| crystal | space group | case | functional | remark | result | experimental value |
|---|---|---|---|---|---|---|
| AgTaNbMo3 | Cmm2 | - | HSE06 hybrid DFT | - | formation energy 0.2 eV/atom | - |
| Be2SnSiAs4 | I-4 | +1.6% biaxial strain in the (110) plane, other dimensions held | evGW0@r2SCAN | - | calculated smallest direct gap 1.644 eV | - |
| MgCa2AsClI2 | Pm | - | HSE06 hybrid DFT | without LO-TO splitting | highest zone-center phonon 335 cm-1 | - |
| HgAg2GeS2Te2 | C2 | - | optB88-vdW | - | formation energy -0.2 eV/atom | - |
| Mg2GeSiAs4 | I-4 | - | CAM-B3LYP | - | elastic constant C33 87.15 GPa; elastic constant C44 51.14 GPa; Poisson's ratio (Hill average) 0.262; longitudinal speed of sound in a polycrystal 5.440 km/s; transverse speed of sound in a polycrystal 3.090 km/s; elastic Debye temperature 354.7 K | - |
| AlLuGa2S6 | R3 | - | DFT (PBEsol) | without LO-TO splitting | highest zone-center phonon 363 cm-1 | - |
| LuCdNO | Pmma | - | SevenNet-l3i5 (machine-learned potential) | without LO-TO splitting | highest zone-center phonon 511 cm-1 | - |
| wolframite-type magnesium molybdate | P2/c | under 2 GPa | r2SCAN meta-GGA | - | lowest optical phonon at the zone centre (negative if imaginary) 115.9 cm⁻¹; mean electronic relative permittivity 4.516; long-wavelength refractive index (mean over directions) 2.125 | MgMoO4 (C2/m) at ambient pressure: refractive index 1.83 (powder, at 589 nm, middle principal value, grain immersion in white light) |
| MnSi4 | Im-3m | - | OFR2 | - | formation energy 0.1 eV/atom | - |
| Bi4AsPSe3S | Cm | - | SOGGA11 | - | volume 24 Å³/atom | - |
| In4PAs2Sb | R3m | - | r2SCAN meta-GGA | - | lowest optical phonon at the zone centre (negative if imaginary) 31.63 cm⁻¹ | - |
| InPd3Mg2 | R-3m | - | HSE06 hybrid DFT | - | density of states within about 0.2 eV of the Fermi level 0.303 states/eV per atom; shear modulus (Hill average) 39.95 GPa; Young's modulus (Hill average) 105.8 GPa; elastic constant C11 155.5 GPa; elastic constant C12 57.25 GPa; elastic constant C13 71.87 GPa | - |